Simulation summary

DyNbB4 (P6/mmm), (11-24) surface / GGA-PBEsol / work function 3.7 eV
MoSi₂N₄ (P6₃/mmc) / Meep, on r²SCAN with the gap of HSE06 / extinction ratio of the wire-grid polariser at a wavelength of 248 nm 20.6 dB / wire-grid transmittance T at λ = 248 nm 48 %
6H-SiC / r²SCAN / ρ_calc 3.22 g/cm^3 / E_hull (compound itself excluded from the hull) -300 meV atom⁻¹ / cohesive energy of the solid 6.44 eV/atom; vs lab value: density 3.21 g/cm³ (6H), cohesive energy 6.34 eV per atom (6H)
Bi₂CaNa₄ (I4̄2d) / HSE06+D3 / calculated energy gap 1.0 eV
Y₃N₂F₂ (Cmcm) / r²SCAN+D4 (remark: the magnetic order is undecided) / net magnetization 0.1 μB/atom
AlGeSe (R3̄m) / HSE / electron complexity factor (HSE06) 5.7 / minimum eigenvalue of the electron effective mass tensor at the HSE06 level 0.47 m₀ / maximum eigenvalue of the electron effective mass tensor at the HSE06 level 0.84 m₀ / HSE06 minimum direct CB1–CB2 splitting near the CBM 0.21 eV / assured n-type complexity factor calculated with the HSE06 hybrid functional 2 / assured conduction-band density of states effective mass at the HSE06 level 0.65 m₀
WPb₃O₆ (R3) / HSE / formation enthalpy -1.5 eV/atom
orthorhombic GeSe / HSE06 with spin-orbit coupling where it matters, over all directions / electron effective mass 0.27 m₀
Mn₄CaO₅ (I4̄) / r²SCAN+U / ρ_calc 4.04 g/cm^3 / E_hull (compound itself excluded from the hull) 49 meV atom⁻¹
Ag (Fm-3m) / r²SCAN / volume per atom 17 Å^3/atom; vs lab value: volume 16.87 Å³/atom (diffraction)
Be₂Ir₂La (I4/mmm) / r²SCAN / net magnetization 0.0 μB/atom
MgCd7Te16 (P-4) / strained cells' stresses (r²SCAN+rVV10) / P-wave modulus (AMSET input) 40 GPa
orthorhombic CdP₂ / r²SCAN+rVV10 / volume per atom 23 Å^3/atom; vs lab value: volume 23.07 Å³/atom (diffraction)
Hg4ZnAs2I4 (I-4) / HSE / calculated minimum direct band gap 1.73 eV
Nb4Ga2C (Fd-3m) / r²SCAN / B0 205 GPa
BiTlTe₂ (R3̄m) / r²SCAN+rVV10 / formation enthalpy -0.3 eV/atom
SnCuTi (P6₃mc) / r²SCAN+rVV10 / current spin polarization P (majority minus minority) 0.00 % / √⟨v_F²⟩ 2.62 10⁵ m/s / lowest intraband plasma frequency over all polarization directions 1.37 eV / bulk resistivity times mean free path, ρ0λ 33.6 10⁻¹⁶ Ω m² / ρ0λ along the optimal transport axis 16.9 10⁻¹⁶ Ω m² / resistivity–mean free path product along the least favorable axis 66.7 10⁻¹⁶ Ω m²
Nb₈Ca₇O₂₄ (Pm), wavelength: 633, thickness: 10 / r²SCAN / variation of reflectance R with polarisation at 633 nm 15 points / mean absorption cross section per unit volume of a small sphere in water at wavelengths from 400 to 700 nm 5.0 μm² per μm³ / mean absorption cross section per unit volume of a small sphere in water at wavelengths from 700 to 1350 nm 40.2 μm² per μm³ / imaginary part of the interband dielectric function averaged over 800–2500 nm 2.0
Fr₄SeCl₂ (Cmmm) / r²SCAN / ion-clamped dielectric constant (r²SCAN) 3.11
VB2O4 (C2/c) / r²SCAN+U / modulus of rigidity 132 GPa / Young's modulus of elasticity 325 GPa
GaNi₃H(211) surface (Pm3̄m), spin-unpolarized / r²SCAN / surface energy 2.0 J m-2
Fe₅Zr (F4̄3m) / r²SCAN / direction-averaged CLTE at 300 K (full QHA with r2SCAN) 8.7 ppm/°C / fraction of the positive contribution to thermal expansion canceled by modes with negative Grüneisen parameters at 300 K (r2SCAN) 0.00 %
Sc₄Lu₂SiS₅ (Cm) / r²SCAN / volume per atom 19 Å^3/atom
La3IrO (Pnma) / r²SCAN / calculated energy gap 0.0 eV
Ba2CeGeO6 (Fm-3m) / HSE (remark: with a line 84% as strong at 312 cm⁻¹) / ν of the strongest IR band at the HSE06 level 226 cm⁻¹
LaAcO2Te (P3m1), (01-11) surface / r²SCAN+rVV10 / surface energy 0.6 J m-2
spinel Co₂MgO₄, temperature: 300 / Boltzmann equation in r²SCAN / average lattice thermal conductivity at 300 K from the Boltzmann transport equation with r2SCAN 64.19 W/m·K / smallest principal value of the lattice thermal conductivity tensor at 300 K from the Boltzmann transport equation with r²SCAN 64.19 W/m·K / κL,max/κL,min at 300 K (r2SCAN, BTE) 1.00 / mean fractional phonon linewidth at T = 300 K from r²SCAN Boltzmann transport calculations 0.39 % / wave-like tunneling fraction of the lattice thermal conductivity at 300 K from the Boltzmann transport equation with r2SCAN 1.68 %
SnTe (Pnma) / r²SCAN+rVV10 / formation enthalpy -0.3 eV/atom; vs lab value: SnTe (Fm-3m): formation enthalpy -60.7 kJ/mol (298 K)
AgNO₃ (R3c) / r²SCAN+rVV10 / ρ_calc 4.70 g/cm^3 / E_hull (compound itself excluded from the hull) -63 meV atom⁻¹ / cohesive energy of the solid 3.64 eV/atom; vs lab value: AgNO3 (Pbca): density 4.35 g/cm³ (298 K)
YAgS2 (P3m1), carriers: holes / PBEsol, with HSE06's band energies / hole mobility along the highest-mobility axis (full matrix elements) 22 cm²/(V s) / basal-plane hole mobility (tetragonal, trigonal or hexagonal crystal) 8 cm²/(V s) / μh along c (tetragonal, trigonal or hexagonal) 22 cm²/(V s) / μ(m*_DOS/m0)^(3/2) for holes 110 cm²/(V s) / momentum scattering time of holes 8 fs / magnitude of the Seebeck coefficient at a hole concentration of 10¹⁸ cm⁻³ in that model 610 μV/K
Dy₂O₂Se (P3̄m1) / HSE (remark: 4f levels left out) / calculated minimum direct band gap 3.33 eV / calculated band gap with SOC 2.97 eV
Ta₂CaO₆ (P3̄1m) / PBE0 / net magnetization 0.0 μB/atom